formula  space group  system  experiment  method  remark  mean atomic volume [A^3/atom]
NiSc  Pm-3m  -  volume = 15.94 Å³/atom (diffraction)  r2SCAN  -  15.6
zinc metavanadate  Amm2  under biaxial strain of +1% in the (001) plane  unstrained ZnV2O6 (C2): volume = 11.07 Å³/atom (diffraction)  r2SCAN  -  15.0
cubic titanium trialuminide  -  under biaxial strain of +0.5% in the (001) plane  -  EAM (force field)  -  16.7
gamma-magnesium orthogermanate  -  -  volume = 10.01 Å³/atom (diffraction)  PBEsol  -  10.1
Al2BGaN4  I-42m  under biaxial strain of -3% in the (001) plane  -  PBEsol+D3(BJ)  -  9.0
NaRb2TeF  P4/mmm  -  -  r2SCAN  -  30.1
VZn3  Pm-3m  -  volume = 14.24 Å³/atom (diffraction)  r2SCAN  -  13.6
O4Pb3Sn  I4mm  -  -  PBEsol  doubtful: it relaxed to a cell whose proportions differ from the given one's by over 8%  19.4